According to MACE-MPA-0 (machine-learned potential), LuCo₂Ge₂ (lutetium cobalt germanide) [I4/mmm] (+1.5% strain applied along the [001] axis) (remark: without LO-TO splitting) has a highest phonon wavenumber at q = 0 (without LO–TO splitting) of 263 1/cm.

According to GGA-PBEsol, HfAgGa intermetallic [P6̄m2] has a mean atomic volume of 17.4 A^3/atom.

At the rSCAN level, ZnCd2Se3 [I212121] shows a computed E_gap of 0.58 eV. In experiments on ZnCd2Se3 (alloy, P63mc), the band gap is 1.99 eV (295 K, photoluminescence).

At the r²SCAN level, SrCa₂S₃ (strontium calcium sulfide) [P3̄m1] shows an effective mass of electrons of 0.42 m_e.

According to GGA-PBEsol, N2 O1 Sc1 Ta1 [Ima2] has a mass per unit volume of 7.827 g cm⁻³, an average distance from each atom to its closest neighbor of 2.045 Å, a length of lattice vector a of 7.701 Å, a lattice parameter b of 5.352 Å, a unit-cell edge length c of 5.558 Å and an avg. NN distance at the Sc site (5 neighbors) of 2.180 Å.

According to r2SCAN+D3(BJ)-ATM, Mg₃CdO₄ (magnesium cadmium oxide) [Cmmm] has an E_f of -2.51 eV/atom.

According to DD-r2SCANH, Li1 O1 Se1 Y1 [R3m] has a computed E_gap of 3.75 eV.

At the PET-OMat-S (machine-learned potential) level, Zn₂CuAl intermetallic [Cmmm] (remark: without LO-TO splitting) shows a highest phonon wavenumber at q = 0 (without LO–TO splitting) of 284 1/cm.

According to HSE, Al4NP2Sb [P-4m2] (+0.8% biaxial strain in the (110) plane) has a length of lattice vector a of 3.825 Å, a unit-cell edge length c of 10.49 Å, a mass per unit volume of 3.307 g cm⁻³, an average distance from each atom to its closest neighbor of 2.272 Å, a shortest P–X distance (X in the first shell) of 2.356 Å and a maximum first-shell P–neighbour separation r_max of 2.360 Å.

According to vdW-DF3-opt2, La₄Ag₃Zn intermetallic [P4/mmm] (at p = 8 GPa) has a mean atomic volume of 23.8 A^3/atom.

According to HSE06+BSE, Ag3ZrF7 [Cm] has a lowest direct exciton binding energy of 1.400 eV and a lowest dipole-allowed exciton energy of 2.811 eV.

According to SevenNet-l3i5 (machine-learned potential), Mg4RhAu [P4/mmm] (remark: doubtful: it relaxed to a cell whose proportions differ from the given one's by over 8%) has a mean atomic volume of 17.9 A^3/atom.

According to revM11, Be1 In2 N4 Si1 [I4̄2m] has a computed E_gap of 8.13 eV.

At the HSE level, As1 In3 S3 [Cm] shows a length of lattice vector a of 13.82 Å, a lattice parameter b of 4.084 Å, a unit-cell edge length c of 7.167 Å, a mass per unit volume of 4.299 g cm⁻³, an average distance from each atom to its closest neighbor of 2.471 Å and an interaxial angle β in the conventional cell of 100.1 degrees.

According to rVV10, S6 Te2 Zr1 [C2/m] (under biaxial strain of -3% in the (001) plane) has an E_strain of 10.88 meV per atom and a mean in-plane stress σ_∥ (positive = tensile) of -2.479 GPa.

At the BEEF-vdW level, HfZrSi (hafnium zirconium silicide) [P6₃/mmc] shows a computed E_gap of 0.00 eV.